DFT results

Compound, Space group, Case, observed, Method, Remark, Result
AuNbTiZr, #99, -, -, r2SCAN, -, "calculated density 9.623 g cm⁻³; average nearest-neighbor distance 2.849 Å; unit-cell parameter a 3.359 Å; cell parameter along the c axis 6.562 Å; ⟨dNN⟩ (Zr site, 14-fold coordination) 3.109 Å"
Hf3S3Se2Te, P3m1, -, -, r2SCAN, doubtful: it includes the strain energy of another functional's geometry, E_f -1.58 eV per atom
LaAlTe2, Pm, -3.6% uniaxial strain along [001], -, r²SCAN+SOC, -, mean atomic volume 29.3 Å^3/atom
AlRh2Ta, #123, in the WRh2Al lattice, -, PBEsol, -, lowest ω_opt(Γ) (< 0 if imaginary) 140.7 1/cm
Fe2Pt5Ni, #139, biaxially strained by -3.6% in the (001) plane, -, PBEsol+SOC, -, mean density of states in a window of roughly ±0.2 eV centred on EF 1.069 states/eV per atom; largest single-site spin moment (m_max) 3.080 μB; maximum absolute local orbital moment 0.081 μB
Ag5Li, Pmmm, -, -, MACE-MPA-0 (machine-learned potential), -, lowest ω_opt(Γ) (< 0 if imaginary) 37.20 1/cm
CuSrAs, #187, -, -, r²SCAN+D3(BJ), -, mean atomic volume 22.0 Å^3/atom
Ti4N3, #139, -, -, MS2, -, computed Eg 0.00 eV
AlIn4As5, #44, -, -, SevenNet-l3i5 (machine-learned potential), -, bulk modulus B0 54 GPa
AlGaN2, #123, 12 GPa, "Al0.5Ga0.5N (alloy, P63mc): electron mobility 74 cm²/(V s) (film, 4.4e+18 carriers per cm³, n-type, Si-In co-doped), electron mobility 33.6 cm²/(V s) (film, doped, 1.4e+18 carriers per cm³, 295 K, Hall mobility, van der Pauw Hall effect); Al0.5Ga0.5N (alloy, wurtzite, P63mc): hole mobility 2.7 cm²/(V s) (film, 2.2e+17 carriers per cm³, p-type, Mg-doped, on AlN/sapphire template)", PBEsol on HSE06 bands+SOC, -, "isotropically averaged electron mobility μe at 300 K 1145 cm2/V·s; electron mobility in the ab plane at 300 K 1039 cm2/V·s; electron mobility μe in the c direction at 300 K 1357 cm2/V·s; 300 K hole mobility μp, avg. over crystal directions 93.31 cm2/V·s; hole mobility perpendicular to the c axis at 300 K 56.10 cm2/V·s; c-axis hole mobility at 300 K 167.7 cm2/V·s"
TiVGe, Pmm2, -, -, PBEsol, -, lowest ω_opt(Γ) (< 0 if imaginary) 103.0 1/cm; electron-phonon mass enhancement parameter λ 0.268; electron mean free path λ (300 K) 5.775 nm
CaSrSbI, #160, -, -, HSE06, -, me* 0.39 m_0